Calculated properties

* InGaN2 (P3m1), (0001) biaxial strain, ε = +1.5%: HSE06@PBE computed smallest direct gap 1.251 eV [experiment: In0.5Ga0.5N (alloy, wurtzite, P63mc): band gap = 1.75 eV (film, 295 K, optical absorption)]
* BaSrHfZrO6 (P4/nmm), under +3% shear between [001] and [110]: PBE0@PBE computed smallest direct gap 5.857 eV
* rutile (TiO2), (001) biaxial strain, ε = -0.5%: revPBE computed smallest direct gap 1.857 eV [experiment: unstrained TiO2 (rutile, P42/mnm): smallest direct gap = 3.2 eV]
* AlBAs2 (R3m): DFT (PBEsol) computed smallest direct gap 0.528 eV
* CaMgNCl (I-4m2): HSE06@PBE computed smallest direct gap 2.588 eV
* BaSrZr2O6 (Amm2), under +1.12% shear between [100] and [010]: HSE06@PBE computed smallest direct gap 5.426 eV
* HgZnSTe (P3m1): mBJ computed smallest direct gap 0.367 eV
* CdI2, sheet, -1.5% biaxial strain in its plane: HSE06@PBE computed smallest direct gap 3.597 eV
* vacancy-ordered double perovskite Rb2SnCl6: HSE06@PBE computed smallest direct gap 3.830 eV [experiment: optical gap = 4.42 eV (powder, diffuse reflectance)]
* Na2SbNbO6 (P4/mmm): DFT (PBEsol) computed smallest direct gap 1.824 eV
* ReO3-type WO3: HSE06@PBE computed smallest direct gap 3.204 eV [experiment: WO3 (P21/c): smallest direct gap = 3.5 eV (direct optical gap, photoelectrochemical)]
* GaAl2BN4 (Pm), at 6 GPa: HSE06@PBE computed smallest direct gap 4.730 eV
* PtS (P4_2/mmc): HSE06@PBE computed smallest direct gap 1.669 eV [experiment: optical gap = 0.8 eV (300 K, direct)]
* YNbO4 (P-4m2), at 5 GPa: DFT (PBEsol) computed smallest direct gap 2.123 eV [experiment: YNbO4 (C2/c) at ambient pressure: optical gap = 4.1 eV (absorbance spectrum)]
* SnZnSSe (P3m1): DFT (PBE) computed smallest direct gap 1.251 eV
* YGe2SbTe5 (P3m1): HSE03 computed smallest direct gap 0.721 eV